* BiTeF in P6$_{3}$mc: PET-MAD-S 1.6+D3(BJ) (machine-learned potential) bulk elastic modulus 31 GPa
* Ga$_{6}$P$_{4}$SbAs in Pm: PET-MAD-S 1.6+D3(BJ) (machine-learned potential) bulk elastic modulus 72 GPa
* ordered MgSe$_{0.75}$Te$_{0.25}$ in P3m1: PET-MAD-S 1.6 (machine-learned potential) bulk elastic modulus 44 GPa
* WCrB$_{8}$ in C2/m: MACE-MPA-0 (machine-learned potential) bulk elastic modulus 304 GPa
* Co in Fm$\bar{3}$m: DFT-PBE (remark: doubtful) bulk elastic modulus 211 GPa; vs lab value: bulk modulus = 182 GPa (300 K)
* YCl3 in Pm-3m: DFT-PBE bulk elastic modulus 37 GPa
* La$_{2}$Ru$_{3}$Pt$_{3}$B$_{4}$ in P6/mmm: PET-OMat-S (machine-learned potential) bulk elastic modulus 198 GPa
* WGeSi in Cm: PET-OMat-S (machine-learned potential) bulk elastic modulus 188 GPa